Computed values

PBE+D3(BJ) gives ZnSnO2 (space group No. 74) (remark: doubtful) a mean electron mass of 0.24 electron masses.
HSE06@PBE predicts that K2PdBr4 (space group P4/mmm) (on the lattice of K2PdCl4) has a theoretical band gap of 2.29 eV.
MACE-MPA-0 (machine-learned potential) gives TiVSi2 (space group No. 25) a volume of 13.7 Å³ per atom.
PBE predicts that an atomically thin sheet of MoS2 (ε = +3% along the shortest lattice translation, zero transverse strain) has a mean distance to the nearest neighbour of 2.410 Å, a height between the outermost atoms of 3.096 Å, a shortest distance from Mo to its first shell of neighbours of 2.410 Å and a longest distance from Mo to its first shell of neighbours of 2.431 Å.
r2SCAN gives Ga2AlAs3 (space group No. 119) a density of 4.750 g/cm³, a mean distance to the nearest neighbour of 2.454 Å, a lattice constant a of 4.012 Å, a lattice constant c of 17.00 Å and a mean distance from the Ga site to its 4 nearest neighbours of 2.457 Å.
PBE+U gives Li6Fe5CoO12 (space group No. 12) a lattice constant a of 5.084 Å, a lattice constant b of 8.813 Å, a lattice constant c of 10.10 Å and a β of the conventional cell of 99.40 °.
r2SCAN gives ScInO3 (space group No. 161) an energy of formation of -2.81 eV per atom.
LDA predicts that SnO2 (space group No. 137) (remark: doubtful: it includes the strain energy of another functional's geometry) has an energy of formation of -1.84 eV per atom. As measured, SnO2 (rutile, P42/mnm) has a formation enthalpy of -138.8 kcal/mol.
PBE gives Ag3Cu3N2 (space group No. 115) a hole mass (harmonic mean over directions) of 0.273 m_e, a shear modulus (Hill average) of 23.54 GPa, a Young's modulus (Hill average) of 64.89 GPa, an elastic constant C11 of 175.0 GPa and an elastic constant C12 of 46.51 GPa.
PBE gives BaZnOSe (space group No. 6) ((001)-plane biaxial strain: +3%, cell clamped out of plane) a theoretical band gap of 1.11 eV.
PBE+D3(BJ) gives AlB5P6 (space group No. 38) (P = 3 GPa) a density of states within about 0.4 eV of the Fermi level of 0.092 states/eV per atom.
PBEsol gives Ba2In2O5 (space group Ima2) (+2% uniaxial strain along [100], other dimensions held) (remark: doubtful) a hole mass (harmonic mean over directions) of 0.713 m_e.
PBEsol predicts that YSc2N3 (space group P-3m1) (-4.5% biaxial strain in the (0001) plane) has a lattice constant a of 3.110 Å, a lattice constant c of 8.151 Å, a density of 5.371 g/cm³, a mean distance to the nearest neighbour of 2.234 Å, a shortest distance from Sc to its first shell of neighbours of 2.216 Å and a longest distance from Sc to its first shell of neighbours of 2.217 Å.
PBEsol predicts that YScGaN3 (space group No. 156) has a bulk modulus of 195 GPa.
PBEsol gives CdZn5STe5 (space group P3m1) (remark: without LO-TO splitting) a top optical phonon of 306 cm⁻¹.
PBE gives Sr4SiIBr3 (space group No. 215) (remark: doubtful: it includes the strain energy of another functional's geometry) an energy of formation of -1.29 eV per atom.
PBEsol gives BaGe (space group Cmcm) a volume of 33.4 Å³ per atom. Experiment gives BaGe (Cmcm) a volume of 32.45 Å³/atom (diffraction).
revPBE predicts that CdTiN2 (space group No. 166) has a mean electron mass of 1.19 electron masses.
PBE+D3(BJ) gives SnCdO2 (space group No. 99) a hole mass (harmonic mean over directions) of 0.652 m_e.
r2SCAN predicts that Th2Sn (space group No. 140) has an energy of formation of -0.52 eV per atom.
PBE+D3(BJ) gives Ti2S3Se (space group No. 164) (at the lattice parameters of Hf2S3Se) (remark: doubtful: the gap is so narrow that the bands may be crossed or inverted) a theoretical smallest direct gap of 0.080 eV.
r²SCAN+D3(BJ) predicts that CsNaF2 (space group No. 123) has a mean electron mass of 0.53 electron masses.
optB88-vdW predicts that Sn3Ge2C (space group No. 156) (under biaxial strain of -3.6% in the (0001) plane) has a volume of 23.1 Å³ per atom.
PBE+D4 predicts that AgAsO3 (space group No. 15) (under +1.8% shear between [100] and [010]) (remark: doubtful: it includes the strain energy of another functional's geometry) has an energy relative to the unstrained cell of 0.028 meV/atom.
PET-OMAD-S (machine-learned potential) gives Al4PAsSb2 (space group Cm) a bulk modulus of 61 GPa.
PBE predicts that Sr2HfZrO6 (space group P4/mmm) has an energy of formation of -3.28 eV per atom.
SevenNet-l3i5 (machine-learned potential) gives Fe5Co4Pt2Ni3 (space group P4mm) (remark: doubtful: it relaxed to a cell whose proportions differ from the given one's by over 8%) a bulk modulus of 160 GPa.
PET-OMAD-S (machine-learned potential) gives In2GaAlS6 (space group R3) (R3 order with 50% unlike pairs) an energy of formation of -0.69 eV per atom.
PBE predicts that ZrTi5N6 (space group No. 12) (ε = +2.4% along [100], all other strain components zero) has a mean distance to the nearest neighbour of 2.131 Å, a shortest distance from N to its first shell of neighbours of 2.102 Å and a longest distance from N to its first shell of neighbours of 2.248 Å.
MS2 predicts that Nb6AlP (space group No. 200) has a theoretical band gap of 0.00 eV.
PBE+D3(BJ) predicts that α-Si3N4 (space group P31c) (remark: doubtful: it includes the strain energy of another functional's geometry) has an energy of formation of -1.19 eV per atom. In experiments on it, the formation enthalpy is -828.9 kJ/mol (α).
PBEsol gives AgNa3O2 (space group No. 166) (remark: without LO-TO splitting) a top optical phonon of 510 cm⁻¹.